Simulation summary

crystal	symmetry	system	method	remark	result	lab value
Ca2AlGeAs	P-1	Pb substituting for As, 1 in 6	LDA	doubtful: it includes the strain energy of another functional's geometry	substitution energy 2.29 eV	-
CoAuSn6	R-3	-	HSEsol	-	calculated bandgap energy 0.00 eV	-
hexagonal LiO	-	Na substitutional on Li (Na_Li) (site 1 of 2), 1 out of 36	r2SCAN	-	calculated maximum gap around the Fermi energy 2.811 eV; calculated gap between the highest occupied and lowest unoccupied levels 2.811 eV	undoped LiO (P63/mmc): optical gap 3.0 eV (powder, 295 K, UV/Vis diffuse reflectance)
Y2CBr2	R-3m	freestanding sheet, number of layers: 2	r2SCAN+D3(BJ)	-	calculated bandgap energy 1.18 eV	-
rhombohedral perovskite LaAlO3	-	W substitutional on Al (W_Al), 1 out of 8	PBEsol	-	substitution energy 5.97 eV	-
In2BiSe	C2/m	-	PET-MAD-S 1.6 (machine-learned potential)	-	volume per atom 27.9 Å^3/atom	-
CdHgTe2	P3m1	Mg substitutional on Hg (Mg_Hg), 1 out of 9	LDA	-	calculated gap between the highest occupied and lowest unoccupied levels 0.085 eV	-
Sc2Zr3Ti3P4	Pmm2	-	LDA	-	D(E) averaged from about 0.4 eV below to about 0.4 eV above EF 0.691 states/eV per atom	-
Nb3Si2	P4/mbm	-	MS-B86bl	-	enthalpy of formation -0.64 eV atom⁻¹	-
Zr3GaO	Cmcm	neutral O vacancy (V_O), 30-atom supercell, referenced to the pure elements	HSE06	doubtful: it includes the strain energy of another functional's geometry	defect formation enthalpy ΔHf 5.68 eV	-
GaAlPSb	Cm	(010) slab, 6.1 Å thick film	HSE06	-	calculated lowest direct bandgap 1.353 eV	-
GaNbO4	Pnc2	(010) surface, 7.0 Å film	optPBE-vdW	doubtful: it includes the strain energy of another functional's geometry	surface energy γ 1.82 J m⁻²	-
Ga4N2PAs	Cm	neutral N-on-P antisite (N_P), 32-atom host supercell	HSEsol	-	D(E) averaged from about 0.4 eV below to about 0.4 eV above EF 0.054 states/eV per atom	-
Cd3Hg2S4Se	I-4m2	(100) slab, 6.3 Å thick film	HSE06	-	average distance from each atom to its closest neighbor 2.508 Å; vertical distance between the film's topmost and bottommost nuclei 4.703 Å; shortest interatomic distance 2.464 Å	-
Hf2Ta2C3	P-1	neutral Hf self-interstitial (Hf_i), 35-atom supercell, referenced to the pure elements	HSE06	doubtful: it includes the strain energy of another functional's geometry	defect formation enthalpy ΔHf 8.44 eV	-
Al7P2As5	I-4m2	-	LDA	-	calculated maximum gap around the Fermi energy 1.476 eV; calculated gap between the highest occupied and lowest unoccupied levels 1.476 eV	-
L12 Ni3Sn	-	Ge substitutional on Sn (Ge_Sn), 1 out of 8	r2SCAN	-	substitution energy -0.28 eV	-
Ca2Ir3Rh	R-3m	-	PET-MAD-S 1.6 (machine-learned potential)	-	volume per atom 17.7 Å^3/atom	-
Ca2Rh2Fe2AsP3	C2	-	SevenNet-l3i5 (machine-learned potential)	-	vt (polycrystal) 2.931 km/s; Debye temperature from elastic constants 391.5 K	-
Hf6PdCu	C2/m	Cd substituting for Cu, 1 in 4	PET-MAD-S 1.6 (machine-learned potential)	-	substitution energy 0.59 eV	-
SrPdAuSn2	P4/nmm	-	PBEsol	-	volume per atom 23.4 Å^3/atom	-
Zr3SSe3Te2	P3m1	Sc substitutional on Zr (Sc_Zr) (site 3 of 3), 1 out of 12	r2SCAN+D3(BJ)	-	D(E) averaged from about 0.4 eV below to about 0.4 eV above EF 0.171 states/eV per atom	-
Pu2Pt2In	P4/mbm	(100) surface, 7.6 Å film	PBEsol	not the ground state	work function φ 3.16 eV	-
Ag4Cu	Pmmm	(110) slab, 4.5 Å thick film	HSE06	doubtful: it includes the strain energy of another functional's geometry	surface energy γ 0.83 J m⁻²	-